Calculated properties

Calculations on ZnTiCl6 [Fm-3m] with PBEsol+U yield a calculated smallest valence-to-conduction band gap at the same k-point of 1.539 eV.
With hybrid DFT (HSE06), we obtain for wurtzite CdS [P63mc] (-0.5% uniaxial strain along [1-100]) a calculated E_gap of 2.18 eV. When unstrained CdS (P63mc) is measured, the band gap is 2.5 eV.
With r2SCAN+rVV10, we obtain for Pb5Se2I6 [C2/m] a hole conductivity effective mass (directional harmonic mean) of 1.504 m_0.
Calculations on Ca3Cu2O5 [Immm] (+0.5% biaxial strain in the (010) plane) with DFT (PBEsol) yield a N(E) within ~0.2 eV of EF of 0.234 states/eV per atom, a total energy per atom referenced to zero strain of 0.296 meV/atom and a half-trace of the in-plane stress tensor (compression negative) of 1.127 GPa.
With r2SCAN+rVV10, we obtain for Ti2Pt8Zn3InGa2 [I4/mmm] a calculated E_gap of 0.00 eV.
With DFT (r2SCAN), we obtain for Mn3P [I-4] (+0.8% uniaxial strain along [001]) (remark: doubtful) a volume of 13.0 A^3/atom. In the lab, unstrained Mn3P (I-4) shows a volume of 12.13 Å³/atom (diffraction).
Calculations on Ga5AlN3As3 [P3m1] (+2.4% biaxial strain in the (0001) plane, other dimensions held) with DFT (PBEsol) yield a N(E) within ~0.4 eV of EF of 0.123 states/eV per atom, a total energy per atom referenced to zero strain of 12.42 meV/atom and a half-trace of the in-plane stress tensor (compression negative) of 4.863 GPa.
Calculations on V2W2C3 [C2/m] with PET-OMat-S (machine-learned potential) yield a volume of 10.7 A^3/atom.
Calculations on Mn3Cu [Pmmn] with DFT (PBEsol) (remark: doubtful) yield a distance from manganese to the furthest atom in its first coordination sphere of 2.532 Å.
With LDA (VWN), we obtain for Ru5CoNi2 [I4/mmm] (at 8 GPa) a N(E) within ~0.2 eV of EF of 1.204 states/eV per atom, an electron spin polarization in an energy window around EF of -7.33 % and a maximum spin magnetic moment on a single atom of 1.018 μB.
With r2SCAN-L, we obtain for Nb3MoSe2Te6 [P3m1] a N(E) within ~0.4 eV of EF of 0.671 states/eV per atom.
Calculations on ScTi2VO6 [R3] (ordered R3 structure with 25% unlike-atom pairs) with DFT (r2SCAN) yield a volume of 10.8 A^3/atom.
Calculations on Zr3Ni4Zn2 [C2/m] with DFT (r2SCAN) yield a N(E) within ~0.2 eV of EF of 0.648 states/eV per atom.
Calculations on V4Mo3 [I4/mmm] with PET-OMAD-S (machine-learned potential) (remark: without LO-TO splitting) yield a highest-frequency Γ mode without LO–TO splitting of 292 cm⁻¹.
With MACE-MPA-0 (machine-learned potential), we obtain for TiTaRuCo3 [R3m] a formation energy from the elements of -0.25 eV atom⁻¹.
With DD-r2SCANH, we obtain for C6H2Cl2O4 [P2_1/c] a calculated smallest valence-to-conduction band gap at the same k-point of 3.387 eV.